ZnCdTaN3 (Cm) (2 + 2 superlattice) was studied in DD-PBE0, where its computed energy gap equals 2.56 eV.
Within hybrid DFT (HSE06), TiHfGe$_{2}$O$_{8}$ (P2/c) (superlattice with 2/2 periodicity) is found to have a computed energy gap of 4.23 eV.
rock-salt InN (Fm-3m) was studied in hybrid DFT (HSE06), where its computed energy gap equals 0.96 eV. As measured, InN (phase not stated) has a band gap of 0.7 eV (298 K, low doping, approximate).
ZrPtCuIn intermetallic (P4$_{2}$/mmc) was studied in optPBE-vdW, where its computed energy gap equals 0.00 eV.
SnNb$_{2}$SiAs$_{2}$ (P$\bar{4}$m2) (superlattice with 1/1 periodicity) was studied in SCAN, where its computed energy gap equals 0.00 eV.
Within DFT (LDA), RuMnAs$_{2}$P$_{2}$ (P2/m) (superlattice with 1/1 periodicity) is found to have a computed energy gap of 0.00 eV.
AuSn2 (Fm-3m) was studied in hybrid DFT (HSE06), where its computed energy gap equals 0.00 eV. As measured, AuSn2 (Pbca) has a band gap of 0 eV (a metal, no gap).
Within MS2, the hafnium germanide Hf$_{2}$Ge (I4/mcm) is found to have a computed energy gap of 0.00 eV. In experiments on it, the band gap is 0 eV (metallic, no gap).